Calculated properties

| Crystal | Space group | Case | Functional | Mean atomic volume [Å3/atom] | observed |
|---|---|---|---|---|---|
| orthorhombic Al₄N₃As | Pmm2 | - | hybrid DFT (HSE06) | 12.6 | - |
| Nb3Mo3PtAl | R3 | - | DFT (PBEsol) | 16.0 | - |
| tetragonal CaSr₃S₄ | P4/mmm | - | DFT (r2SCAN) | 26.5 | - |
| orthorhombic SrAg₂SnGe | Imm2 | - | PET-OMat-S (machine-learned potential) | 24.1 | - |
| orthorhombic RbO₂Cl | Cmcm | +0.5% biaxial strain in the (001) plane | DFT (r2SCAN) | 20.2 | - |
| monoclinic Nb₉Fe₂Ru | C2/m | -1% biaxial strain in the (001) plane | DFT (PBEsol) | 15.7 | - |
| rhombohedral CuTlO₂ | R3̄m | - | DFT (PBEsol) | 15.3 | - |
| tetragonal CdTi₂Mo | P4/mmm | - | DFT (r2SCAN) | 17.2 | - |
| orthorhombic InGaP₂ | Cmmm | at 1.5 GPa | PET-OMat-S (machine-learned potential) | 24.3 | - |
| cubic ScAgZnAl | F4̄3m | +1% biaxial strain in the (001) plane | OFR2 | 16.7 | - |
| monoclinic KSnFI₂ | P2₁/m | -3% biaxial strain in the (001) plane | rVV10 | 31.4 | - |
| tetragonal Ti₈Mo₂NiPd | I4/mmm | - | PET-OMat-S (machine-learned potential) | 15.8 | - |
| MgTe | Pmmn | - | DFT (PBEsol) | 35.8 | MgTe (P63mc): volume 32.42 Å³/atom (diffraction) |
| monoclinic TaNb₂Ru₆Pt₃ | C2/m | - | r2SCAN+SOC | 14.7 | - |
| Sc2RuIn | P4/mmm | at 1 GPa | DFT (r2SCAN) | 19.2 | Sc2RuIn (P4/mmm) at ambient pressure: volume 19.23 Å³/atom (293 K, diffraction) |
| cubic MgInGa₄O₈ | F4̄3m | - | DFT (PBEsol) | 11.2 | - |
| Cu2GeTe3 | P31m | - | SOGGA | 26.0 | - |
| rhombohedral CsInBr₂ | R3̄m | +1.5% biaxial strain in the (0001) plane | BLYP | 48.0 | - |
| tetragonal Sc₂Ga₂AlAs₅ | I4̄m2 | - | DFT (LDA) | 24.2 | - |
| monoclinic AgIn₂NiBiSb | C2 | at 8 GPa | MACE-MPA-0 (machine-learned potential) | 20.5 | - |
| orthorhombic GaAl₃N₃P | Amm2 | - | DFT (PBEsol) | 12.7 | - |
| tetragonal CoPtSi₄ | P4/mmm | - | PET-OMat-S (machine-learned potential) | 14.4 | - |
| tetragonal MgAg₂SiSe₄ | I4̄2m | -1.5% uniaxial strain along [001] | DFT (PBEsol) | 24.5 | - |
| tetragonal Ba₂Al₇Sn | P4̄m2 | - | DFT (r2SCAN) | 24.6 | - |